formula  space group  system  functional  bulk modulus [GPa]  lab value
Ta2CoNiSi2  R3m  -  PET-OMat-S (machine-learned potential)  195  -
MgCoTi4O8  F-43m, cubic  -  MACE-MPA-0 (machine-learned potential)  181  -
Ga3As2Sb  I-4m2, tetragonal  lattice fixed to that of Al3As2Sb  PET-OMAD-S (machine-learned potential)  54  -
TiCrC2  R-3m, rhombohedral  -  MACE-MPA-0 (machine-learned potential)  276  -
γ-indium monoselenide  -  -  LDA  29  bulk modulus 35 GPa (3-layer polytype, ultrasonic measurement)
CdHg4ZnSe6  Cm, monoclinic  -  PET-OMat-S (machine-learned potential)  44  -
TaAs  I41md  -  PBE  175  -
NbTaC  P3m1, trigonal  -  PBE  240  -
Zr2CAl MAX phase  P63/mmc, hexagonal  -  SevenNet-0 (machine-learned potential)  121  -
rock-salt ZnS  Fm-3m  -  PBEsol  99  bulk modulus 85 GPa (high-pressure phase, powder, isothermal, extrapolated to zero pressure, derivative assumed 4, static compression)
elemental silver (Ag)  -  -  CHGNet 0.3.0 (machine-learned potential)  74  bulk modulus 103.6 GPa
NbW3Si4  Pmm2, orthorhombic  -  PET-OMAD-S (machine-learned potential)  195  -
wurtzite mercuric telluride  -  -  Stillinger-Weber (force field)  42  HgTe (phase not stated): bulk modulus 47.6 GPa (4 K, adiabatic)
Cd6SeTe5  Cm, monoclinic  -  PET-MAD-S 1.6 (machine-learned potential)  39  -
NbZr4N5  Immm, orthorhombic  -  SevenNet-0 (machine-learned potential)  276  -
gamma-yttrium pyrosilicate  -  -  PBE  132  bulk modulus 112 GPa (γ, ceramic)